crystal  space group  method  result  observed
orthorhombic Zr2Zn3Ga3  Pmmm, orthorhombic  r2SCAN meta-GGA  plasma energy ħω_p 5.4 eV; rms Fermi velocity 0.86 ×10⁶ m/s; ω_log 18 meV; coupling-weighted RMS phonon energy 20 meV; λ⟨ω²⟩ 91 meV²; median phonon energy weighted by α²F(ω)/ω 18 meV  -
Ru2MnGe  Fm-3m  GGA-PBEsol  plasma frequency per spin channel 2.5 eV; Fermi-level DOS for each spin direction 0.32 per eV per atom; λep in each spin channel 0.46; transport electron-phonon coupling constant for each spin channel 0.44  -
hexagonal MgIr2  P63/mmc, hexagonal  PBEsol + SOC  ωp (E ∥ a) 3.5 eV; ωp (E ∥ c) 3.8 eV  -
Sc2Rh5ZnB2  P4/mbm  r2SCAN meta-GGA  ωp (E ∥ a) 2.8 eV; ωp (E ∥ c) 3.9 eV  -
hexagonal SrRh6As4  P-6m2, hexagonal  r2SCAN meta-GGA  ωp (E ∥ a) 3.1 eV; ωp (E ∥ c) 3.1 eV  -
orthorhombic IrGe  Pnma, orthorhombic  PBEsol + SOC  plasma energy ħω_p 4.5 eV; rms Fermi velocity 0.45 ×10⁶ m/s; DOS at EF summed over both spin channels 0.58 per eV per atom; Eliashberg coupling constant λ 0.80; transport electron-phonon coupling constant 0.81; phonon energy at which the cumulative transport electron-phonon coupling reaches half its total 7.7 meV  electron–phonon coupling constant = 0.78 (polycrystal, by McMillan's formula, McMillan formula from measured Tc and calorimetric Debye temperature)
tetragonal GdNi2P2  I4/mmm, tetragonal  GGA-PBEsol  plasma frequency per spin channel 2.6 eV; Fermi-level DOS for each spin direction 0.17 per eV per atom; λep in each spin channel 0.23; transport electron-phonon coupling constant for each spin channel 0.26  -
rhombohedral HoAu3Al7  R-3c, rhombohedral  r2SCAN meta-GGA  plasma energy ħω_p 3.6 eV; rms Fermi velocity 0.70 ×10⁶ m/s; DOS at EF summed over both spin channels 0.18 per eV per atom; Eliashberg coupling constant λ 0.21; transport electron-phonon coupling constant 0.21; phonon energy at which the cumulative transport electron-phonon coupling reaches half its total 18 meV  -
η-Ti3N2  -  r2SCAN meta-GGA  plasma energy ħω_p 2.8 eV; rms Fermi velocity 0.31 ×10⁶ m/s; DOS at EF summed over both spin channels 0.35 per eV per atom; Eliashberg coupling constant λ 0.33; transport electron-phonon coupling constant 0.36; phonon energy at which the cumulative transport electron-phonon coupling reaches half its total 33 meV  -
Ni2Zn11  I-43m  r2SCAN meta-GGA  plasma energy ħω_p 4.6 eV; rms Fermi velocity 1.07 ×10⁶ m/s; ω_log 13 meV; coupling-weighted RMS phonon energy 16 meV; λ⟨ω²⟩ 38 meV²; median phonon energy weighted by α²F(ω)/ω 14 meV  -
Ti4GeN3  P63/mmc  r2SCAN meta-GGA  ωp (E ∥ a) 4.5 eV; ωp (E ∥ c) 4.0 eV  -
hexagonal Cu3Al  P63/mmc, hexagonal  r2SCAN meta-GGA  ωp (E ∥ a) 7.7 eV; ωp (E ∥ c) 9.2 eV  -
cubic La5Ru3Ga2  I213, cubic  r2SCAN meta-GGA  plasma energy ħω_p 2.1 eV; rms Fermi velocity 0.24 ×10⁶ m/s; DOS at EF summed over both spin channels 0.70 per eV per atom; Eliashberg coupling constant λ 0.77; transport electron-phonon coupling constant 0.78; phonon energy at which the cumulative transport electron-phonon coupling reaches half its total 9.3 meV  -
tetragonal Nb2MoSn  P42/mmc, tetragonal  r2SCAN meta-GGA  plasma energy ħω_p 2.3 eV; rms Fermi velocity 0.28 ×10⁶ m/s; DOS at EF summed over both spin channels 0.48 per eV per atom; Eliashberg coupling constant λ 0.61; transport electron-phonon coupling constant 0.61; phonon energy at which the cumulative transport electron-phonon coupling reaches half its total 21 meV  -
Fe3Ga2  R-3m  GGA-PBEsol  plasma frequency of the majority-spin carriers 2.3 eV; majority-spin electronic density of states N_↑(EF) 0.16 per eV per atom; λ (majority spin) 0.16; majority-spin transport electron-phonon coupling constant 0.17; spin-resolved plasma frequency (minority channel) 1.6 eV; Fermi-level DOS of minority-spin electrons 0.41 per eV per atom  -
L12 YPt3  Pm-3m  PBEsol + SOC  plasma energy ħω_p 4.5 eV; rms Fermi velocity 0.40 ×10⁶ m/s; ω_log 12 meV; coupling-weighted RMS phonon energy 14 meV; λ⟨ω²⟩ 51 meV²; median phonon energy weighted by α²F(ω)/ω 13 meV  -